Simulation summary

Compound; Space group; measured; Method; Shear modulus of a randomly oriented polycrystal [GPa]; Young's modulus of a randomly oriented polycrystal [GPa]; Isotropic Poisson ratio ν; Elastic stiffness coefficient c11 [GPa]; Elastic stiffness coefficient c12 [GPa]; Elastic stiffness coefficient c13 [GPa]
EuB6; Pm-3m; C11 = 415 GPa (single crystal, 200 K, ultrasonic), C12 = 42 GPa (single crystal, 200 K, ultrasonic); vdW-DF-cx; 105; 256; 0.225; 442; 12.4; 12.4
alpha-BeH2; Ibam; -; optB88-vdW; 25.4; 57.4; 0.130; 48.9; 1.3; 2.3
H-phase Ti2AlC; -; shear modulus = 119 GPa (polycrystal, 298 K, resonant ultrasound spectroscopy), Young's modulus = 278 GPa (polycrystal, resonant ultrasound spectroscopy), Poisson's ratio = 0.19 (polycrystal, ultrasonic speeds of sound); HSEsol; 135; 315; 0.168; 357; 71.6; 63.9
B2 TiNi; -; "Young's modulus = 83 GPa (austenite), Poisson's ratio = 0.33 (austenite, typical value for wire), C11 = 180 GPa (B2), C12 = 150 GPa (B2); TiNi (phase not stated): shear modulus = 27 GPa (parent (austenite) phase)"; PBE+D3; 31.0; 87.9; 0.416; 191; 166; 166
kieserite-type FeSO4·H2O; -; -; r2SCAN+rVV10; 25.6; 66.8; 0.304; 135; 62.9; 39.0
Ni2SiO4 spinel; -; "shear modulus = 106 GPa (spinel, single crystal, 298 K), C11 = 366 GPa (spinel, single crystal, 298 K), C12 = 155 GPa (spinel, single crystal, 298 K); Ni2SiO4 (olivine, Pnma): Poisson's ratio = 0.29 (single crystal, 298 K, Hill average of single-crystal constants, Brillouin scattering)"; HSE06; 109; 282; 0.289; 369; 150; 150
eulytite (Bi4Si3O12); -; -; LAK; 53.5; 125; 0.170; 140; 24.7; 24.7
hexagonal close-packed Tb; -; shear modulus = 22.1 GPa (CRC handbook value), Young's modulus = 57.5 GPa (293 K), Poisson's ratio = 0.261 (derived from other measured elastic data), C11 = 69.24 GPa (α, close-packed hexagonal, single crystal, 300 K), C12 = 25 GPa (single crystal), C13 = 21.8 GPa (single crystal); vdW-DF2; 21.5; 54.7; 0.272; 67.2; 22.8; 25.6